DFT results

r2SCAN meta-GGA gives Zr3AlC [Cmcm] a ρph(300 K) along the most conductive axis of 21.15 μΩ cm.

PBEsol, at 300 K with vibrations gives Fe5Pd7 [C2/m] a vibrationally corrected PBEsol equilibrium volume at 300 K of 13.66 A^3/atom.

r²SCAN, with independent particles gives Hf₂In₄C₅ [R-3m, no. 166] an extinction coefficient κ of the film at a wavelength of 365 nm of 1.44 and a film refractive index at 365 nm of 3.21.

HSE06 hybrid DFT predicts that AgMn3Cl8 [C2/m] has a computed E_gap of 0.26 eV.

Meep, on r²SCAN with the gap of HSE06 predicts that InGa₂N₃ [Cmc2₁, no. 36] has an extinction ratio of the wire-grid polariser at a wavelength of 248 nm of 9.5 dB and a wire-grid polarizer transmittance at 248 nm of 71 %.

r2SCAN meta-GGA gives Mg₃BN₃ [P6₃cm, no. 185] a magnetic moment per atom of 0.00 μB/atom.

r2SCAN meta-GGA predicts that the (010) surface of Mn5Co6As [Cmmm] has a surface energy σ of 2.01 J m⁻².

r2SCAN meta-GGA predicts that a (110) slab of Tb₃Ga₈ [C2/m, no. 12] has a surface energy σ of 0.92 J m⁻².

r²SCAN with independent particles and HSE06's gap predicts that Ca₂SnO₄ [Pbam, no. 55] has a V-number of 41.5, a polarization-dependent absorption edge shift of 0.19 eV, an IPA optical dielectric constant of 3.47, a maximum theoretical power conversion efficiency (PCE) of a solar absorber layer 500 nm thick of 0.0 % and an absorption coefficient at 589 nm of 0.00 per μm.

r2SCAN meta-GGA predicts that a (114) slab of TiMo₃ [Immm, no. 71] has a surface energy σ of 3.05 J m⁻².

HSE06 hybrid DFT gives dolomite-type SrSn(BO3)2 [R-3] a computed minimum direct band gap of 6.29 eV.

r²SCAN+rVV10 predicts that a (33-1) slab of Cd₃Te₂Se [Cc, no. 9] has a surface energy σ of 0.40 J m⁻².

r2SCAN meta-GGA gives Mn₃Ga₂Al₂ [I4/mmm, no. 139] a density ρ of 5.95 g cm⁻³, a formation energy ΔEcp relative to the most competing phases of 65 meV atom⁻¹, a cohesive energy Ec of 3.42 eV/atom and an electronic density of states at the Fermi level N(EF) of 0.34 per eV per atom.

r²SCAN+rVV10 predicts that a (031) slab of NaB₃H₈ [Pmmn, no. 59] has a surface energy σ of 0.21 J m⁻².

r²SCAN+rVV10 gives a (110) slab of Ga₂SiTe [I-42d, no. 122] a surface energy σ of 0.81 J m⁻².

HSE06 hybrid DFT predicts that TlSbP2Se6 [P21] has a computed minimum direct band gap of 2.12 eV. Experimentally, it has a band gap of 1.68 eV (powder, diffuse reflectance).

r2SCAN meta-GGA gives LaPd [Cmcm, no. 63] a formation energy of -0.85 eV/atom. Experimentally, it has a formation enthalpy of -150 kJ/mol, or -0.79 eV/atom (298 K, high temperature calorimetry).

r2SCAN meta-GGA gives ordered LaSe₁.₇₅S₀.₂₅ [P1, no. 1] a κ_lat along the a axis at 300 K from the phonon Boltzmann equation in r2SCAN of 1.94 W m-1 K-1, a lattice contribution to the thermal conductivity along b at 300 K (Boltzmann transport, r2SCAN meta-GGA) of 1.71 W m-1 K-1, a r2SCAN BTE lattice thermal conductivity along c at 300 K of 1.94 W m-1 K-1, a phonon MFP at 50% of cumulative κL at 300 K from the Boltzmann transport equation with r2SCAN of 19.0 nm, a mean κ_lat at 300 K with no phonon–isotope scattering (r2SCAN phonon BTE) of 1.88 W m-1 K-1 and a four-phonon scattering rate of heat-carrying phonons normalized to their total rate at 300 K (Boltzmann equation, r2SCAN functional) of 6.1 %.

r2SCAN meta-GGA predicts that TiP3O9 [Cc] has a density ρ of 2.87 g cm⁻³, a formation energy ΔEcp relative to the most competing phases of 22 meV atom⁻¹ and a cohesive energy Ec of 5.61 eV/atom.

a fit to the RPA's screening (on r²SCAN's bands) gives Al₂SeS₂ [I4₁md, no. 109] a screening wavenumber of 1.20 Å⁻¹.

r2SCAN meta-GGA predicts that Y₆Ir₂O [C2/m, no. 12] has a computed E_gap of 0.00 eV.

r2SCAN meta-GGA predicts that PrCoGe₂ [Cmcm, no. 63] has a density ρ of 7.60 g cm⁻³, a formation energy ΔEcp relative to the most competing phases of -19 meV atom⁻¹ and an electronic density of states at the Fermi level N(EF) of 0.35 per eV per atom.

r2SCAN meta-GGA predicts that a (100) slab of MgAl₂O₄ spinel has a surface energy σ of 1.41 J m⁻². When MgAl2O4 (spinel, Fd-3m) is measured, the mean surface energy is 1.8 J/m² (surface enthalpy, derived indirectly, oxide melt solution calorimetry).

r2SCAN meta-GGA gives CsPt2P2 [C2/m] a formation energy of -0.66 eV/atom.

r2SCAN meta-GGA predicts that AgZnGaS₃ [Cc, no. 9] has an atomic volume of 20.9 A^3/atom.

ensemble Monte Carlo (on r²SCAN's valleys corrected by HSE06, with an input set by hand) predicts that InSiS₃ [R-3, no. 148] (bands: hse06, direction: fastest, kelvin: 300, field: 100, length: 50, mass: 0.325) (remark: with an input chosen by hand) has a peak drift velocity vp of electrons of 1.00 10⁷ cm/s, a field strength at which the electron drift velocity rises to 90% of its maximum of 96 kV/cm, a field E_peak of maximum electron drift velocity of 130 kV/cm, a relative decrease in electron velocity between the peak-velocity field and twice that field of 26 %, an electron drift velocity under an applied field of 100 kV/cm of 0.92 10⁷ cm/s and an electron ⟨E⟩ at 100 kV/cm of 0.103 eV.

HSE06 hybrid DFT gives Cu₂MgSiSe₂S₂ [C2, no. 5] a computed E_gap of 2.50 eV.

r2SCAN meta-GGA predicts that the (001) surface of IrN2 [P21/c] has a surface energy σ of 1.78 J m⁻².

HSE06+D3 gives ZnTiN2 [Pna21] a formation energy of -0.99 eV/atom.

the Bethe-Salpeter equation (on r²SCAN's bands, from G0W0's gap) predicts that (C₅H₆N₅)₂Cl₂·H₂O [P2/c, no. 13] has a computed energy of the lowest optically active exciton (with Eg from G0W0) of 4.48 eV.

r2SCAN meta-GGA gives a (001) slab of BaZnSb₂ [Pnma, no. 62] (remark: perhaps lowered by a distortion) a surface energy σ of 0.47 J m⁻².

r²SCAN+rVV10 predicts that NaAsF₆ [R-3, no. 148] has a density ρ of 3.46 g cm⁻³, a formation energy ΔEcp relative to the most competing phases of -187 meV atom⁻¹ and a cohesive energy Ec of 3.81 eV/atom.